We ran PBEsol+DMFT at 600 K with no U on the anions, paramagnetic, at long wavelengths on MgFe2PtO6 in R3 (double counting: following, bands: pbesol, kelvin: 600, wavelength: 633) and found that its DMFT refractive index n in the long-wavelength limit is 2.36. When Nb2V4O9 in Pbcn is calculated with r²SCAN+DMFT at 600 K with no U on the anions, paramagnetic, at long wavelengths, the DMFT refractive index n in the long-wavelength limit is 2.36. We ran r²SCAN+DMFT at 600 K with no U on the anions, paramagnetic, at long wavelengths on YMoO3 in Pnma (double counting: following, bands: r2scan, kelvin: 600, wavelength: 633) and found that its DMFT refractive index n in the long-wavelength limit is 2.63. We ran r²SCAN+DMFT at 600 K with no U on the anions, paramagnetic, at long wavelengths on Cu2NiTiO4 in C2/c (double counting: following, bands: r2scan, kelvin: 600, wavelength: 633) and found that its DMFT refractive index n in the long-wavelength limit is 2.59. We ran r²SCAN+DMFT at 600 K with no U on the anions, paramagnetic, at long wavelengths on CuCrS2 in P63mc (double counting: following, bands: r2scan, kelvin: 600, wavelength: 633) and found that its DMFT refractive index n in the long-wavelength limit is 3.77. When nickelic oxide in Fddd (double counting: following, bands: r2scan, kelvin: 600, wavelength: 633) is calculated with r²SCAN+DMFT at 600 K with no U on the anions, paramagnetic, at long wavelengths, the DMFT refractive index n in the long-wavelength limit is 4.31. We ran r²SCAN+DMFT at 600 K with no U on the anions, paramagnetic, at long wavelengths on nickelous oxide in Fm-3m and found that its DMFT refractive index n in the long-wavelength limit is 1.98. When NiO (Fm-3m) is measured, the refractive index is 2.37 (at 671 nm). When MnPtO4 in P21212 (double counting: following, bands: pbesol, kelvin: 600, wavelength: 633) is calculated with PBEsol+DMFT at 600 K with no U on the anions, paramagnetic, at long wavelengths, the DMFT refractive index n in the long-wavelength limit is 3.43. When B1 manganous oxide is calculated with PBEsol+DMFT at 600 K with no U on the anions, paramagnetic, at long wavelengths, the DMFT refractive index n in the long-wavelength limit is 2.03. Measurements on it find a refractive index of 2.16 (at 589 nm, 298 K). When YTiO3 in Pca21 (double counting: following, bands: r2scan, kelvin: 600, wavelength: 633) is calculated with r²SCAN+DMFT at 600 K with no U on the anions, paramagnetic, at long wavelengths, the DMFT refractive index n in the long-wavelength limit is 2.92. When beta-bismuth iron oxide (double counting: following, bands: pbesol, kelvin: 600, wavelength: 633) is calculated with PBEsol+DMFT at 600 K with no U on the anions, paramagnetic, at long wavelengths, the DMFT refractive index n in the long-wavelength limit is 2.62. In the lab, BiFeO3 (R3c) shows a refractive index of 2.91 (at 1550 nm, 298 K, polycrystalline film, graded-index model, spectroscopic ellipsometry). When MgV2O5 in Cmcm (double counting: following, bands: r2scan, kelvin: 600, wavelength: 633) is calculated with r²SCAN+DMFT at 600 K with no U on the anions, paramagnetic, at long wavelengths, the DMFT refractive index n in the long-wavelength limit is 2.06. When Mg4VO5 in I4/m is calculated with r²SCAN+DMFT at 600 K with no U on the anions, paramagnetic, at long wavelengths, the DMFT refractive index n in the long-wavelength limit is 1.79. We ran r²SCAN+DMFT at 600 K with no U on the anions, paramagnetic, at long wavelengths on Ni3MnO6 in R3 (double counting: following, bands: r2scan, kelvin: 600, wavelength: 633) and found that its DMFT refractive index n in the long-wavelength limit is 3.60. We ran PBEsol+DMFT at 600 K with no U on the anions, paramagnetic, at long wavelengths on lead manganite in P63/mmc (double counting: following, bands: pbesol, kelvin: 600, wavelength: 633) and found that its DMFT refractive index n in the long-wavelength limit is 3.06. We ran r²SCAN+DMFT at 600 K with no U on the anions, paramagnetic, at long wavelengths on CrTiVO6 in P42nm (double counting: following, bands: r2scan, kelvin: 600, wavelength: 633) and found that its DMFT refractive index n in the long-wavelength limit is 2.84. When inverse trirutile Cr2WO6 in P42/mnm (double counting: following, bands: r2scan, kelvin: 600, wavelength: 633) is calculated with r²SCAN+DMFT at 600 K with no U on the anions, paramagnetic, at long wavelengths, the DMFT refractive index n in the long-wavelength limit is 2.60. We ran r²SCAN+DMFT at 600 K with no U on the anions, paramagnetic, at long wavelengths on Nb2VO4 in Cm (double counting: following, bands: r2scan, kelvin: 600, wavelength: 633) and found that its DMFT refractive index n in the long-wavelength limit is 3.09. When Cr3O4 in I41/amd (double counting: following, bands: r2scan, kelvin: 600, wavelength: 633) is calculated with r²SCAN+DMFT at 600 K with no U on the anions, paramagnetic, at long wavelengths, the DMFT refractive index n in the long-wavelength limit is 2.36. We ran PBEsol+DMFT at 600 K with no U on the anions, paramagnetic, at long wavelengths on iron orthovanadate in Cmcm (double counting: following, bands: pbesol, kelvin: 600, wavelength: 633) and found that its DMFT refractive index n in the long-wavelength limit is 2.28. We ran r²SCAN+DMFT at 600 K with no U on the anions, paramagnetic, at long wavelengths on LaMoO3 in Pnma (double counting: following, bands: r2scan, kelvin: 600, wavelength: 633) and found that its DMFT refractive index n in the long-wavelength limit is 2.74. When TaMoO4 in I41md (double counting: following, bands: r2scan, kelvin: 600, wavelength: 633) is calculated with r²SCAN+DMFT at 600 K with no U on the anions, paramagnetic, at long wavelengths, the DMFT refractive index n in the long-wavelength limit is 2.61. We ran r²SCAN+DMFT at 600 K with no U on the anions, paramagnetic, at long wavelengths on Nb3V3O8 in P2/m (double counting: following, bands: r2scan, kelvin: 600, wavelength: 633) and found that its DMFT refractive index n in the long-wavelength limit is 3.21. We ran r²SCAN+DMFT at 600 K with no U on the anions, paramagnetic, at long wavelengths on nickel(IV) oxide in Pa-3 (double counting: following, bands: r2scan, kelvin: 600, wavelength: 633) and found that its DMFT refractive index n in the long-wavelength limit is 1.97. When GdNiO2 in C2/m is calculated with r²SCAN+DMFT at 600 K with no U on the anions, paramagnetic, at long wavelengths, the DMFT refractive index n in the long-wavelength limit is 2.11. We ran r²SCAN+DMFT at 600 K with no U on the anions, paramagnetic, at long wavelengths on TaVO4 in Cmmm (double counting: following, bands: r2scan, kelvin: 600, wavelength: 633) and found that its DMFT refractive index n in the long-wavelength limit is 2.45. When lanthanum nickel manganese oxide in P21/c (double counting: following, bands: r2scan, kelvin: 600, wavelength: 633) is calculated with r²SCAN+DMFT at 600 K with no U on the anions, paramagnetic, at long wavelengths, the DMFT refractive index n in the long-wavelength limit is 2.35. When iron(II) orthosilicate spinel is calculated with PBEsol+DMFT at 600 K with no U on the anions, paramagnetic, at long wavelengths, the DMFT refractive index n in the long-wavelength limit is 1.91. Experimentally, Fe2SiO4 (fayalite, Pnma) has a refractive index of 1.86 (at 589 nm, single value). We ran r²SCAN+DMFT at 600 K with no U on the anions, paramagnetic, at long wavelengths on PbBiNiVO6 in R3 (double counting: following, bands: r2scan, kelvin: 600, wavelength: 633) and found that its DMFT refractive index n in the long-wavelength limit is 2.88. We ran r²SCAN+DMFT at 600 K with no U on the anions, paramagnetic, at long wavelengths on Ca2NbMoO6 in P21/c (double counting: following, bands: r2scan, kelvin: 600, wavelength: 633) and found that its DMFT refractive index n in the long-wavelength limit is 2.46. We ran r²SCAN+DMFT at 600 K with no U on the anions, paramagnetic, at long wavelengths on MoBO3 in R-3c (double counting: following, bands: r2scan, kelvin: 600, wavelength: 633) and found that its DMFT refractive index n in the long-wavelength limit is 2.07. When FeO2 in C2/m (double counting: following, bands: pbesol, kelvin: 600, wavelength: 633) is calculated with PBEsol+DMFT at 600 K with no U on the anions, paramagnetic, at long wavelengths, the DMFT refractive index n in the long-wavelength limit is 1.91.